Calculated properties

GGA-PBEsol run on SrIn2Ag in P4/mmm finished: volume per atom = 24.6 Å3/atom
MACE-MPA-0 (machine-learned potential) run on Be3Mn in No. 221 finished: volume per atom = 8.3 Å3/atom
PBE+D3 run on Sb4SeS3I4 in No. 6 finished: volume per atom = 31.1 Å3/atom
PBE+D3(BJ) run on PtPdS4 in No. 10 finished: volume per atom = 16.8 Å3/atom
SevenNet-l3i5+D3(BJ) (machine-learned potential) run on monoclinic AlGaO3 in C2/m finished: volume per atom = 10.2 Å3/atom
GGA-PBE run on Re2SbS2 in P21/m finished: volume per atom = 18.7 Å3/atom
MACE-MPA-0 (machine-learned potential) run on InGaO3 in R32 finished: volume per atom = 11.6 Å3/atom; vs expt.: InGaO3 (P63/mmc): volume 11.42 Å³/atom (diffraction)
LDA run on chalcopyrite magnesium germanium arsenide finished: volume per atom = 24.5 Å3/atom
GGA-PBE run on Au3Ga3Sb2 in Pmm2 finished: volume per atom = 23.6 Å3/atom
MACE-MPA-0 (machine-learned potential) run on TiFeSb in F-43m finished: volume per atom = 17.4 Å3/atom
GGA-PBEsol run on TiCrN2 in No. 174 finished: volume per atom = 9.2 Å3/atom
GGA-PBE run on SiGe3 in P-4m2 finished: volume per atom = 23.0 Å3/atom
SevenNet-l3i5 (machine-learned potential) run on ordered Mg0.25Zn0.5Hg0.25Te in No. 121 finished: volume per atom = 32.5 Å3/atom
r²SCAN run on RbSbF6 (rubidium hexafluoroantimonate) in No. 148 finished: volume per atom = 16.1 Å3/atom
PBE+D3(BJ) run on NbSnSe3S in Pm finished: volume per atom = 23.5 Å3/atom
SevenNet-0 (machine-learned potential) run on ordered Si0.5Ge0.5O2 in No. 14 finished: volume per atom = 8.8 Å3/atom